Calculated properties

cubic copper(I) oxide (Cu2O) (Pn-3m), -1.2% biaxial strain in the (110) plane by DFT-PBEsol (remark: without LO-TO splitting) -> ω_max(Γ) 663 cm-1; vs experiment: unstrained Cu2O (cuprite, Pn-3m): highest zone-centre phonon = 605 cm⁻¹ (single crystal, infrared reflectance with Kramers-Kronig transformation)
cubic Heusler Ni2MnGa, -0.75% uniaxial strain along [111] by DFT-PBEsol -> density of states within about 0.2 eV of the Fermi energy 0.671 states/eV per atom, avg. Fermi velocity v_F 4.245 10⁵ m/s, spin polarisation in the vicinity of the Fermi level -32.25 %, maximum spin magnetic moment on a single atom 3.288 Bohr magnetons, E_strain 0.652 meV/atom, axial stress under uniaxial loading (tensile positive) -2.366 GPa; vs experiment: Ni2MnGa (Fm-3m): ordered moment = 2.27 μB (for Mn, 230 K, Mn on Mn site)
orthorhombic CdMgZn2Te4 (Pmm2), +4.5% uniaxial strain along [010] by HSE06@PBE -> calculated E_g 1.69 eV
B2 ScCd (Pm-3m) by DFT-r2SCAN -> enthalpy of formation -0.34 eV per atom
orthorhombic ZnPdO2 (Pmna) by SevenNet-0 (machine-learned potential) -> compression modulus 132 GPa
GeSiO4 (Cmmm), +1.6% uniaxial strain along [100] by DFT-PBEsol -> lattice parameter a 6.159 Å, cell parameter along the b axis 6.140 Å, lattice parameter c 2.770 Å, calculated density 5.222 g/cm3, average distance from each atom to its closest neighbor 1.818 Å, d_min(Si–first shell) 1.792 Å
spinel MgGa2O4 (Fd-3m) by DFT-PBE -> V/N 11.0 Å3/atom
tetragonal rutile vanadium dioxide by PET-OMAD-S (machine-learned potential) -> V/N 9.5 Å3/atom; vs experiment: volume = 9.77 Å³/atom (diffraction)